Calculated properties

formula  symmetry  system  functional  remark  result  observed
O8Ti3Zr  Cm  (100)-plane biaxial strain: -2%  PBE  -  length of lattice vector a 12.77 Å; lattice parameter b 3.750 Å; lattice constant c 6.598 Å; density ρ 3.970 g/cc; ⟨dNN⟩ 1.879 Å; minimum distance from O to its nearest neighbors 1.746 Å  -
Al4O3  P21/m  -  r2SCAN+rVV10  doubtful: it includes the strain energy of another functional's geometry  E_form -2.08 eV atom⁻¹  -
In2GaNAs2  Imm2  -  PBE  -  E_form -0.03 eV atom⁻¹  -
diamond-cubic Ge  Fd-3m  -  GFN1-xTB (tight binding)  -  speed of sound (shear waves, polycrystal) 2.618 km s⁻¹; θD from the mean sound velocity 299.8 K  transverse speed of sound 3.1 km/s (293 K), Debye temperature 360 K (approximate value)
GeO6SnZn2  R3  -  GW (G0W0@PBE)  -  theoretical electronic band gap 3.12 eV  -
HfTiO4  Cm  -1% uniaxial strain along [010]  PBE  -  volume 13.5 Å^3/atom  -
HfO4V  P21/c  ε = +1.6% along [010], all other strain components zero  PBEsol  doubtful  strain-induced change in total energy 2.382 meV per atom  -
GeS2Sb2Te2  Cm  under 1 GPa pressure  PBEsol  -  volume 27.0 Å^3/atom  -
O5Pb2Sn2Te  I422  under 2 GPa pressure  PBEsol  -  theoretical electronic band gap 0.00 eV  -
Co5Fe2Ni3  P3m1  -  SevenNet-0 (machine-learned potential)  -  E_form 0.06 eV atom⁻¹  -
Al2In2P3Sb  Cmm2  lattice fixed to that of In2Ga2P3Sb  PBEsol  -  ⟨dNN⟩ 2.466 Å; average Al-site bond length (4 nearest neighbors) 2.455 Å  -
Mg10SSe8Te  Cm  -  PBEsol+D3(BJ)  doubtful  directional harmonic mean hole mass ⟨1/mh*⟩⁻¹ 0.747 m₀  -
alpha-Ge3N4  -  (0001)-plane biaxial strain: -2.4%  HSE06@PBE  -  theoretical electronic band gap 3.89 eV  -
delta-CMo  -  -  PET-OMat-S (machine-learned potential)  without LO-TO splitting  highest phonon wavenumber at q = 0 (without LO–TO splitting) 359 cm-1  -
ε-InSe  P-6m2  -  PET-OMAD-S+D3(BJ) (machine-learned potential)  -  lowest zone-center optical phonon frequency (negative if imaginary) 23.72 cm-1  -
Co9Rh3Ta4  P-6m2  -  PBE  -  length of lattice vector a 5.285 Å; lattice constant c 8.452 Å  -
Cu3S4  Fd-3m  -  r2SCAN  -  E_form -0.10 eV atom⁻¹  -
PtNiGeSi  Pm  at 10 GPa  PBE  -  d_max from Ge to its first coordination shell 2.686 Å; volume change -5.526 %  -
CaCl2-type Br2Ca  -  (100)-plane biaxial strain: +2.4%  PBE+D3(BJ)  without LO-TO splitting  highest phonon wavenumber at q = 0 (without LO–TO splitting) 202 cm-1  -
delta′-NbN  P63/mmc  started as NiAs type  MS2  -  density of electronic states g(E) within roughly 0.2 eV on either side of the Fermi level 0.294 states/eV per atom; Fermi velocity averaged over the Fermi surface 4.499 10⁵ m/s  -
HORb  Cmcm  -  r2SCAN  -  d_max from Rb to its first coordination shell 3.201 Å  -
Mn3S4  Fd-3m  (111)-plane biaxial strain: +3.6%  PW91  -  magnetic moment per atom 0.43 μ_B/atom  -
ZnSnO3  R32  -1.2% biaxial strain in the (0001) plane  PBE  -  theoretical electronic band gap 1.03 eV  unstrained ZnSnO3 (R-3): band gap 3.7 eV (powder, optical absorption)
ZrTiCr2Fe2  Amm2  -1% biaxial strain in the (010) plane  PBE  -  density of electronic states g(E) within roughly 0.4 eV on either side of the Fermi level 1.089 states/eV per atom; DOS spin polarization near EF -0.95 %; highest spin magnetic moment among all atomic sites 1.224 μ_B; strain-induced change in total energy 2.336 meV per atom; avg. in-plane stress (+ = tension) -2.686 GPa  -
Ag3Co2  R-3m  -  PBEsol  -  magnetic moment per atom 0.69 μ_B/atom  -
BiSbSe3  C2/m  -  LDA  -  E_form -0.29 eV atom⁻¹  -
KLaO6Ti2  P4/mmm  -  PBE  -  theoretical electronic band gap 1.78 eV  -
In3Ga3S2Se4  -  sheet  PBE  doubtful: it includes the strain energy of another functional's geometry  E_form -0.55 eV atom⁻¹  -
ClCrP  -  two-dimensional (2D) nanosheet  PBE  doubtful  E_vac − E_VBM 6.35 eV  -
Cl3Sb3Sr2Zr2  Amm2  -  PBE  -  E_form -1.15 eV atom⁻¹  -
Cu3Ni  R-3m  (0001)-plane biaxial strain: -1%  PBE  -  length of lattice vector a 2.509 Å; lattice constant c 25.13 Å; density ρ 9.064 g/cc; ⟨dNN⟩ 2.509 Å; minimum distance from Cu to its nearest neighbors 2.509 Å; d_max from Cu to its first coordination shell 2.572 Å  -
MoNbRu2  I4/mmm  +3.6% shear, axes [001] and [110]  PBE  -  density of electronic states g(E) within roughly 0.2 eV on either side of the Fermi level 1.227 states/eV per atom; Fermi velocity averaged over the Fermi surface 4.405 10⁵ m/s; strain-induced change in total energy 6.911 meV per atom; shear stress component 3.779 GPa  -